Computed values

Crystal & Symmetry & Method & Remark & Theoretical VBM–CBM gap [eV] & experiment \\
\hline
Dy$_8$CoGa$_3$ & P6$_3$mc & DFT-r2SCAN & 4f levels left out & 0.06 & - \\
rhombohedral Ta$_3$PuCs$_2$O$_{12}$ & R-3m, rhombohedral & DFT-HSE06 & - & 2.37 & - \\
orthorhombic Fe$_4$Ba$_5$S$_{11}$ & Pmn2$_1$, orthorhombic & DFT-HSE06 & - & 2.05 & - \\
Sc2OsZn & P4/mmm & DFT-r2SCAN & - & 0.00 & - \\
Mg4GeS6 & Cc & DFT-HSE06 & - & 3.18 & - \\
Cs3SrMn2Br9 & P-3m1 & DFT-HSE06 & - & 4.84 & - \\
EuNi2 & Fd-3m & DFT-r2SCAN & - & 0.00 & - \\
monoclinic GaFeBi$_2$O$_6$ & Cm, monoclinic & GW (G₀W₀@r2SCAN) & - & 3.24 & - \\
rhombohedral BiSrO$_3$ & R3, rhombohedral & DFT-HSE06 & - & 2.93 & - \\
monoclinic C$_{16}$H$_{17}$NO$_4$ & P2$_1$, monoclinic & r2SCAN+rVV10 & - & 3.59 & - \\
SrZn2P2 & P-3m1 & DFT-r2SCAN & - & 1.09 & optical gap = 1.7 eV (an indirect gap, at an unstated temperature, from a diffuse-reflectance Tauc plot, on a powder) \\
triclinic C$_{16}$H$_2$Br$_2$F$_{10}$N$_4$ & P-1, triclinic & DFT-HSE06 & - & 2.75 & - \\
monoclinic Sn$_2$UNa$_3$Se$_6$ & C2/m, monoclinic & DFT-HSE06 & - & 1.18 & - \\
CsNaRuF6 & P312 & DFT-HSE06 & - & 2.51 & - \\
monoclinic W$_4$Sr$_7$O$_{19}$ & C2/m, monoclinic & DFT-HSE06 & - & 4.22 & - \\
orthorhombic La$_3$C$_2$I$_3$ & C222$_1$, orthorhombic & r2SCAN+rVV10 & - & 0.07 & - \\
orthorhombic MnTl$_5$Cl$_8$ & Cmmm, orthorhombic & DFT-HSE06 & - & 0.92 & - \\
Rb$_3$MoF$_6$ & P2$_1$/c & r2SCAN+U & - & 3.98 & - \\
CsRbAuH3 & P63/mmc & DFT-r2SCAN & - & 2.39 & - \\
KAg2LaCl6 & R3 & r2SCAN+rVV10 & - & 2.93 & - \\
Sr3CaTc2N6 & P-3m1 & DFT-r2SCAN & - & 1.32 & - \\
Tl2MnNp2Se6 & C2/m & DFT-HSE06 & - & 1.59 & - \\
triclinic C$_{15}$H$_{18}$FeLiN & P-1, triclinic & r2SCAN+rVV10 & - & 3.05 & - \\
tetragonal BiRuSc$_2$ & P4/mmm, tetragonal & DFT-r2SCAN & - & 0.00 & - \\
cubic WMgSrBaO$_6$ & F-43m, cubic & DFT-r2SCAN & - & 3.32 & - \\
orthorhombic Rb$_2$S$_3$ & Cmc2$_1$, orthorhombic & DFT-HSE06 & - & 2.39 & - \\
monoclinic Sn$_2$Mg$_3$Ba & C2/m, monoclinic & DFT-HSE06 & - & 0.00 & - \\
SrFeRuAs2 & I-4m2 & DFT-HSE06 & - & 0.00 & - \\
tetragonal InZnIr$_2$Co$_2$Hf$_2$ & P-4m2, tetragonal & DFT-r2SCAN & - & 0.00 & - \\
tetragonal Sr$_4$GeAs$_4$ & P4$_2$/nmc, tetragonal & DFT-HSE06 & - & 0.66 & - \\
monoclinic NpSc$_2$Na$_2$Se$_6$ & C2/m, monoclinic & DFT-HSE06 & - & 2.27 & - \\
rhombohedral Bi$_3$Ag$_3$GeS$_8$ & R-3m, rhombohedral & DFT-r2SCAN & - & 0.35 & - \\